DFT results

[rev-vdW-DF2] FeB-type hafnium monosilicide in Pnma, (010) slab, 9.4 Å film (remark: doubtful): DOS near E_F (about ±0.2 eV) = 0.310 states/eV per atom
[r2SCAN meta-GGA] monoclinic BiSbTe4 in C2/m: DOS near E_F (about ±0.2 eV) = 0.523 states/eV per atom
[AM05] CoCu in R-3m, (11-20) surface, 7.4 Å film: DOS near E_F (about ±0.2 eV) = 1.089 states/eV per atom, spin polarisation near the Fermi level = -68.97 %, maximum site-projected spin moment = 1.804 Bohr magnetons
[DFT (PBEsol)] tetragonal TaNbN in P4/nmm, (100) slab, 6.2 Å film: DOS near E_F (about ±0.2 eV) = 0.811 states/eV per atom
[DFT (PBE)] fcc cobalt: DOS near E_F (about ±0.2 eV) = 1.191 states/eV per atom, average v_F = 3.681 10⁵ m/s, spin polarisation near the Fermi level = -74.42 %, maximum site-projected spin moment = 1.677 Bohr magnetons; vs observed: Co (cubic close-packed (fcc), nanocrystalline, Fm-3m): ordered moment 1.8 μB (film, 21.6 nm, for Co, 300 K, SQUID magnetometry)
[DFT (PBEsol)] bismuth-I, (0001) slab, 11.6 Å film (remark: doubtful): DOS near E_F (about ±0.2 eV) = 0.102 states/eV per atom
[DFT (PBEsol)] θ-Al2Cu, (100) slab, 9.1 Å film (remark: doubtful): DOS near E_F (about ±0.2 eV) = 0.389 states/eV per atom
[r2SCAN meta-GGA] Cu3Au-type NaPb3, (111) slab, 11.2 Å film (remark: doubtful): DOS near E_F (about ±0.2 eV) = 0.448 states/eV per atom
[DFT-LDA] Ti2HfCN2 in P-3m1, (10-10) surface, 8.0 Å film: DOS near E_F (about ±0.2 eV) = 0.397 states/eV per atom
[DFT (PBEsol)] tungsten, (110) slab, 4.5 Å film: DOS near E_F (about ±0.2 eV) = 1.013 states/eV per atom
[DFT (PBE)] MnFe2 in Cmmm, (010) surface, 6.0 Å film (remark: doubtful): DOS near E_F (about ±0.2 eV) = 1.345 states/eV per atom, spin polarisation near the Fermi level = -16.20 %, maximum site-projected spin moment = 2.654 Bohr magnetons
[DFT-LDA] trigonal Co2AlPb2 in P-3m1, (10-10) slab, 6.9 Å film: DOS near E_F (about ±0.2 eV) = 0.998 states/eV per atom
[DFT (PBEsol)] copper, (001) slab, 19.6 Å film: DOS near E_F (about ±0.2 eV) = 0.326 states/eV per atom
[revPBE] Si2GeSn in Cm, (010) surface, 10.3 Å film: DOS near E_F (about ±0.2 eV) = 0.401 states/eV per atom
[DFT (PBE)] FeB-type TiSi in Pnma, (001) surface, 7.4 Å film: DOS near E_F (about ±0.2 eV) = 1.047 states/eV per atom
[DFT (PBEsol)] cerium trialuminide, slab model of the (111) surface, about 10 Å thick, with Mg for the outermost Ce: DOS near E_F (about ±0.2 eV) = 0.966 states/eV per atom
[DFT (PBEsol)] CrB-type SrSi in Cmcm, (001) surface, 10.1 Å film (remark: doubtful): DOS near E_F (about ±0.2 eV) = 0.328 states/eV per atom
[WC] monoclinic HfCoNiSi2 in C2/m, (010) slab, 7.4 Å film: DOS near E_F (about ±0.2 eV) = 0.938 states/eV per atom
[DFT (PBEsol)] orthorhombic Ta2W2CN3 in Imm2, (100) slab, 7.3 Å film: DOS near E_F (about ±0.2 eV) = 0.458 states/eV per atom
[DFT-LDA] tetragonal NaZn2Ga2 in I4/mmm, (100) slab, 5.9 Å film: DOS near E_F (about ±0.2 eV) = 0.407 states/eV per atom
[DFT (PBEsol)] pyrite iridium oxide, (001) slab, 12.2 Å film: DOS near E_F (about ±0.2 eV) = 0.755 states/eV per atom
[DFT (PBE)] cubic Li2AgPd in Fm-3m, (110) slab, 6.3 Å film (remark: doubtful): DOS near E_F (about ±0.2 eV) = 0.290 states/eV per atom
[r2SCAN+D3(BJ)] tetragonal In2AsBi in P4mm, 2D form, 3 layers: DOS near E_F (about ±0.2 eV) = 0.235 states/eV per atom
[DFT (PBEsol)] GeSiCSn in P3m1: DOS near E_F (about ±0.2 eV) = 0.069 states/eV per atom